[PET-MAD-S 1.6 (machine-learned potential)] Si2C3 (R3m), at 12 GPa: volume per atom = 8.9 Å³/atom
[PET-OMat-S (machine-learned potential)] InBAs2 (P-4m2): volume per atom = 20.9 Å³/atom
[PET-OMat-S (machine-learned potential)] VCrAs2 (P-3m1): volume per atom = 15.8 Å³/atom
[GGA-PBE] Mn6Mo6P7 (P-6): volume per atom = 13.2 Å³/atom
[SevenNet-0 (machine-learned potential)] hexagonal diamond Si (P63/mmc), +2.4% biaxial strain in the (0001) plane: volume per atom = 21.2 Å³/atom [experiment: unstrained Si (Fd-3m): volume = 20.02 Å³/atom (diffraction)]
[GGA-PBEsol] LiBr (Pm-3m): volume per atom = 20.8 Å³/atom [experiment: LiBr (Fm-3m): volume = 20.81 Å³/atom (diffraction)]
[MACE-MPA-0 (machine-learned potential)] ZrSnCaSrO6 (F-43m): volume per atom = 14.1 Å³/atom
[GGA-PBE] B2 RuV (Pm-3m): volume per atom = 13.6 Å³/atom [experiment: volume = 13.37 Å³/atom (diffraction)]
[GGA-PBEsol] GaKSe2 (I-42d): volume per atom = 28.4 Å³/atom
[MACE-MPA-0 (machine-learned potential)] Si5GeN8 (Pm), +4.5% biaxial strain in the (001) plane: volume per atom = 11.5 Å³/atom
[GGA-PBE] NiO (Fm-3m) (remark: doubtful): volume per atom = 9.0 Å³/atom [experiment: volume = 9.08 Å³/atom (diffraction)]
[GGA-PBEsol] Zn3STe2 (C222), (001) plane strained biaxially by +2.4%: volume per atom = 25.1 Å³/atom
[PET-OMAD-S (machine-learned potential)] Cu (Fm-3m), (001) plane strained biaxially by +2%: volume per atom = 11.4 Å³/atom [experiment: unstrained Cu (Fm-3m): volume = 11.81 Å³/atom (diffraction)]
[GGA-PBE] YBaAs (I4/mmm): volume per atom = 29.2 Å³/atom
[WC] SnPb2Si3Ge6 (P31m): volume per atom = 25.6 Å³/atom
[SevenNet-0 (machine-learned potential)] Al5BN6 (P3m1): volume per atom = 9.9 Å³/atom
[GGA-PBEsol] InGaP2 (P3m1): volume per atom = 22.7 Å³/atom
[GGA-PBE] ZnCd2Te3 (I-4m2), (001) plane strained biaxially by -1%: volume per atom = 33.3 Å³/atom
[GGA-PBEsol] ReWO6 (P4/mmm), P = 3 GPa: volume per atom = 13.3 Å³/atom
[PET-OMAD-S (machine-learned potential)] WRe3B8 (Imm2), +2.4% biaxial strain in the (001) plane: volume per atom = 9.4 Å³/atom
[EAM (force field)] CoPt2Ni (Cmmm), +2% biaxial strain in the (010) plane: volume per atom = 12.8 Å³/atom
[r²SCAN] Mo5Ta3 (Pmmm): volume per atom = 16.5 Å³/atom
[CHGNet 0.3.0 (machine-learned potential)] Ge3Si3N8 (Cc), (001) plane strained biaxially by +1%: volume per atom = 11.9 Å³/atom
[PET-OMAD-S (machine-learned potential)] Pd2PtTiSi4 (Pm): volume per atom = 14.8 Å³/atom